Crystal  Symmetry  Case  Method  Remark  Result  experiment
Sn2Ge3Se2Te3  Imm2  +1.5% uniaxial strain along [001]  PET-OMat-S (machine-learned potential)  -  cell volume per atom 28.8 Å³ per atom  -
TiCu2Ga5  I4/mmm  -0.5% biaxial strain in the (001) plane  r2SCAN  -  strain perpendicular to the (001) plane 0.563 %  -
coesite (silica)  -  -1.6% biaxial strain in the (010) plane  non-SCC DFTB (tight binding)  -  cell volume per atom 10.8 Å³ per atom  unstrained SiO2 (C2/c): volume = 11.39 Å³/atom (diffraction)
ordered Hf0.75Ti0.25Fe2  R3m  -1.5% biaxial strain in the (10-10) plane  r2SCAN  doubtful  density of states N(E) averaged over approximately EF ± 0.4 eV 0.515 states/eV per atom; spin polarisation of the electronic states near the Fermi level -5.53 %; maximum site-projected spin moment 2.443 μB; strain-induced change in total energy 6.548 meV atom⁻¹; mean in-plane stress σ∥ (positive = tensile) -5.080 GPa  -
Ga4InCu2  C2/m  +3% biaxial strain in the (100) plane, other dimensions held  r2SCAN  -  mean distance to the closest neighbouring atom 2.570 angstrom; minimum first-shell coordination distance d_min of Ga 2.506 angstrom; longest Ga–neighbour distance in the first coordination sphere 3.200 angstrom  -
half-Heusler ErNiBi  F-43m  -  PBEsol  -  bulk modulus K 81 GPa  -
C8H10  P21/c  at 2 GPa  rVV10  -  CBM effective mass 1.83 m0  -
ordered Sn0.25Si0.75O2  C2  +4.5% biaxial strain in the (001) plane  rigid-ion Morse (force field)  -  cell volume per atom 16.6 Å³ per atom  -
Sn3SrBa2O9  Cmmm  -  rigid-ion Morse (force field)  without LO-TO splitting  highest phonon wavenumber at q = 0 (without LO–TO splitting) 758 cm-1  -
C2H6Hg  P21/c  -  HSE06+D3(BJ)  doubtful  orientationally averaged effective hole mass (harmonic average) 2.095 m0  -
HgCd6S7  R3m  -  HSE06  doubtful: it includes the strain energy of another functional's geometry  ΔEf -0.67 eV atom⁻¹  -
ZrSc2Cd  P4/mmm  -  PBEsol  doubtful  Fermi velocity averaged over the Fermi surface 2.319 10⁵ m/s  -
Cu3AsTe4  Pmn21  -  PBEsol  -  ΔEf 0.01 eV atom⁻¹  -
SnGa2ZnO6  R3  +3% uniaxial strain along [11-20]  HSE06  -  cell volume per atom 10.6 Å³ per atom  -
Ni4Ti3Ge4  Immm  at 6 GPa  PBEsol  -  computed energy band gap 0.00 eV  -
NiCs2F4  I4/mmm  -  r2SCAN+rVV10  -  ΔEf -2.75 eV atom⁻¹  -